Simulation summary

At the r²SCAN+D3(BJ) level, nitric oxide (NO) (P21/c, #14) (remark: doubtful: it relaxed to a cell whose proportions differ from the given one's by over 8%) shows an atomic volume of 13.0 Å^3/atom. According to rSCAN, CuAl2-type iron digermanide has an atomic volume of 14.3 Å^3/atom. At the HSE12s level, FeCoPt4Ni4 (P4mm, #99) shows an atomic volume of 13.7 Å^3/atom. According to DFT (r2SCAN), LiSb3O4Br2 (Amm2, #38) (ε_biax = +2% in the (100) plane) has an atomic volume of 18.3 Å^3/atom. According to rev-vdW-DF2, HfTiVS6 (P312, #149) has an atomic volume of 19.2 Å^3/atom. According to DFT (r2SCAN), Fe2CoPt3Ni2 (R3m) has an atomic volume of 13.1 Å^3/atom. According to DFT-PBEsol, Ge2Si5 (R3m, #160) has an atomic volume of 20.7 Å^3/atom. According to r²SCAN+rVV10, LaSiBi2 (P4/mmm, #123) has an atomic volume of 27.6 Å^3/atom. According to DFT (r2SCAN), Pb3SeSI2 (Cm, #8) has an atomic volume of 36.5 Å^3/atom. At the hybrid DFT (HSE06) level, kesterite Cu2ZnSnSe4 (I-4) shows an atomic volume of 23.4 Å^3/atom. As measured, Cu2ZnSnSe4 (I-42m) has a volume of 22.93 Å³/atom (diffraction). According to SevenNet-0 (machine-learned potential), Rh4Zn3Sn (I4/mmm, #139) has an atomic volume of 14.7 Å^3/atom. At the DFT-PBEsol level, PbZnBiH (P3m1, #156) shows an atomic volume of 21.0 Å^3/atom. According to GFN1-xTB (tight binding), wurtzite InP (P63mc) has an atomic volume of 26.7 Å^3/atom. As measured, InP (F-43m) has a volume of 25.03 Å³/atom (diffraction). At the r²SCAN+D3(BJ) level, CBrN (I4mm, #107) shows an atomic volume of 26.1 Å^3/atom. According to PET-OMat-S (machine-learned potential), V4Mo (R-3m, #166) has an atomic volume of 13.9 Å^3/atom. According to HISS, La2FeGaC (P4/mmm) (remark: doubtful) has an atomic volume of 22.6 Å^3/atom.